At the GGA-PBE level, antifluorite Li$_{2}$S (Fm$\bar{3}$m, cubic) shows a V/N of 15.5 Å³ per atom. In the lab, it shows a volume of 15.62 Å³/atom (diffraction). According to GGA-PBEsol, a (010)-oriented surface of PtNiGe$_{2}$ (platinum nickel germanide) (P2$_{1}$/m, monoclinic) (t$_{film}$ = 3.6 Å) has a WF of 4.94 eV.